First-principles data

Zr3CaBa2O9 in Cmmm, at the lattice parameters of Ba2CaTi3O9
functional: HSE06
calculated E_g^dir: 5.070 eV

NiO in R-3m, (11-20) biaxial strain, ε = -2.4%
functional: PBEsol
net spin moment: 0.00 μB/atom

Mg3PAs in Pmm2, (010) biaxial strain, ε = -3%
functional: SevenNet-l3i5 (machine-learned potential)
strain energy: 15.15 meV/atom
average in-plane stress (tensile positive): -3.546 GPa

tetrataenite (FeNi), (001) biaxial strain, ε = -1.5%
functional: r2SCAN
net spin moment: 1.72 μB/atom
observed: unstrained Fe0.5Ni0.5 (alloy, Fm-3m): saturation moment per atom = 1.56 μB (single crystal, 300 K, disordered, volume magnetization)

graphite (C) in P63/mmc, +1% biaxial strain in the (0001) plane
functional: rev-vdW-DF2
lowest Γ-point phonon frequency excluding acoustic modes (imaginary reported as negative): 45.30 cm^-1

Al4PAs2Sb in Pmm2
functional: PBEsol
remark: without LO-TO splitting
maximum zone-center phonon frequency (no LO-TO splitting): 407 cm^-1

ZrWS2Te2 in Pm, at the lattice parameters of WMoS2Te2
functional: r²SCAN+rVV10
density of states within about 0.4 eV of the Fermi energy: 0.284 states/eV per atom

VO2, two-dimensional (2D) nanosheet
functional: PBE+U
net spin moment: 0.33 μB/atom

Ni3Pd2 in Immm, AFM, alternating (110) planes
functional: LDA
calculated VBM–CBM gap: 0.00 eV

Ta2SiGe in Pmmm
functional: vdW-DF-cx
atomic volume: 16.0 Å³ per atom

EuPtGa4 in P21/m
functional: PBE+U
lattice parameter a: 4.382 Å
cell length b: 6.707 Å
lattice parameter c: 8.347 Å
lattice parameter β (conventional cell): 105.0 °

InSc2N3 in P-3m1, pressurized to 3 GPa
functional: PBE
atomic volume: 11.8 Å³ per atom

Sn in Ia-3, +1% uniaxial strain along [001]
functional: PBEsol
density of states within about 0.2 eV of the Fermi energy: 0.302 states/eV per atom
strain energy: 0.478 meV/atom
uniaxial stress (+ tensile, − compressive): 0.474 GPa

AlPdAg2 in P3m1, pressurized to 2.5 GPa
functional: BLYP
atomic volume: 17.5 Å³ per atom

CoFe2MnB2 in Cm
functional: PBE
atomic volume: 8.8 Å³ per atom

Zn3MgS4 in Pmm2
functional: LDA
reciprocal of the direction-averaged inverse hole effective mass: 0.419 m₀

CuPt-ordered InGaP2 in R3m, -3.6% biaxial strain in the (10-10) plane, other dimensions held
functional: HSE06@PBE
calculated E_g^dir: 1.456 eV
observed: unstrained InGaP2 (R3m): band gap = 1.8 eV (spontaneously ordered sample, approximate value)

ZrGa3 in I4/mmm
functional: LDA
density of states within about 0.2 eV of the Fermi energy: 0.295 states/eV per atom
Fermi-surface average of v_F: 7.138 10⁵ m/s

AlGaP2 in P-4m2
functional: PET-OMAD-S (machine-learned potential)
compression modulus: 81 GPa

KRbCl2 in P4/mmm
functional: PBE+SOC
atomic volume: 29.8 Å³ per atom

SiC in P3m1
functional: PBE
electron effective mass: 0.35 m₀
observed: SiC (α, P63mc): electron mass = 0.6 m_e (averaged effective mass)

In4PAs3 in Cmm2
functional: PET-OMAD-S+D3(BJ) (machine-learned potential)
atomic volume: 26.7 Å³ per atom

BN in Fmm2, (010) biaxial strain, ε = -1.2%
functional: rev-vdW-DF2
atomic volume: 8.7 Å³ per atom
observed: unstrained BN (F-43m): volume = 5.91 Å³/atom (diffraction)

BaSbPO2 in P4/mmm
functional: PBEsol
density of states within about 0.2 eV of the Fermi energy: 0.467 states/eV per atom
G_Hill: 53.85 GPa
isotropic Young's modulus in the Voigt–Reuss–Hill (VRH) scheme: 135.3 GPa
elastic constant C11: 194.9 GPa
elastic constant C12: 82.15 GPa
elastic constant C13: 25.20 GPa

Cu3TaTe4 in P-43m
functional: r²SCAN+rVV10
G_Hill: 25.00 GPa
isotropic Young's modulus in the Voigt–Reuss–Hill (VRH) scheme: 61.57 GPa
elastic constant C11: 69.98 GPa
elastic constant C12: 22.28 GPa
elastic constant C44: 25.81 GPa

Cd3Mg3S5Se in P3m1, shear strain of +6.75% between the [1-100] and [11-20] directions
functional: PBE
average nearest-neighbor distance: 2.512 Å
minimum first-shell distance around Mg: 2.461 Å
maximum first-shell bond length around magnesium: 2.599 Å

CuPt-ordered In2SbAs, +2.4% (0001) biaxial strain, out-of-plane dimension fixed
functional: PBEsol
remark: doubtful
density of states within about 0.2 eV of the Fermi energy: 0.047 states/eV per atom
strain energy: 12.08 meV/atom

TiO2 in P42/nmc, at the lattice parameters of HfO2
functional: HSEsol
calculated E_g^dir: 3.535 eV
observed: unstrained TiO2 (anatase, I41/amd): smallest direct gap = 3.98 eV (experiment quoted from earlier work)

SnCdSTe in P3m1
functional: PBEsol
calculated VBM–CBM gap: 0.42 eV

ZrAl2PbO6 in Imm2
functional: MACE-MPA-0+D3(BJ) (machine-learned potential)
formation energy from the elements: -2.82 eV per atom

HfRh3 in Pm-3m
functional: PET-OMat-S (machine-learned potential)
lowest Γ-point phonon frequency excluding acoustic modes (imaginary reported as negative): 124.5 cm^-1

MgS in P3m1
functional: PBE
ε_s: 6.7
observed: MgS (rock salt, Fm-3m): static permittivity = 11